First-principles data

orpiment (arsenic trisulfide) in No. 14
functional: r2SCAN+rVV10
theoretical least direct gap: 2.35 eV
experimental value: As2S3 (phase not stated): smallest direct gap 2.9 eV (single crystal, 10 K, strong direct-transition edge, optical absorption)

strontium gallium hydride SrGa$_2$H$_6$ in No. 205
functional: HSE06
theoretical least direct gap: 4.46 eV
density: 3.29 g/cm³
energy above competing phases: 84 meV/atom

AsCdCs$_2$CuK$_2$Sn in No. 51
functional: HSE06
theoretical least direct gap: 0.39 eV
theoretical band gap with spin-orbit coupling: 0.41 eV

Hf$_3$O$_9$Sb$_2$ in No. 5
functional: r²SCAN
theoretical least direct gap: 2.77 eV

La3Cu3BiAs3 in R3c
functional: HSE06
theoretical least direct gap: 0.49 eV

strontium tantalum oxide Sr$_3$Ta$_2$O$_8$ in No. 15
functional: HSE06
theoretical least direct gap: 5.67 eV
density: 6.28 g/cm³
energy above competing phases: 48 meV/atom

CMnPaSb in No. 129
functional: HSE06
theoretical least direct gap: 0.85 eV

chalcopyrite CdSnP2 in I-42d
functional: HSE06
theoretical least direct gap: 1.20 eV
experimental value: band gap 1.17 eV (chalcopyrite, direct, lowest interband transition A)

Ba3Ge4As6 in C2/m
functional: r2SCANh
theoretical least direct gap: 1.46 eV
density: 4.89 g/cm³
energy above competing phases: 58 meV/atom

zirconium germanate (ZrGeO$_4$) in No. 65
functional: HSE06
theoretical least direct gap: 3.13 eV
theoretical band gap with spin-orbit coupling: 3.13 eV
density: 5.71 g/cm³
energy above competing phases: 136 meV/atom

Al$_3$Mn$_3$N$_8$Si$_2$ in No. 156
functional: r²SCAN
theoretical least direct gap: 0.48 eV

LaPtRh$_3$SbTe$_3$Y$_3$ in No. 38
functional: HSE06
theoretical least direct gap: 0.83 eV

CaGdTiMoO6 in P21
functional: r2SCAN+U
theoretical least direct gap: 1.35 eV

gallium aluminum oxide GaAl$_3$O$_6$ in No. 146
functional: r²SCAN
theoretical least direct gap: 5.85 eV
experimental value: GaAl3O6 (alloy, R-3c): band gap 7.88 eV (film, XPS energy-loss onset)

niobium vanadium oxide Nb$_2$VO$_6$ in No. 136
functional: HSE06
theoretical least direct gap: 0.78 eV
theoretical band gap with spin-orbit coupling: 0.75 eV

Be$_2$GeP$_4$Sn in No. 121
functional: HSE06
theoretical least direct gap: 1.96 eV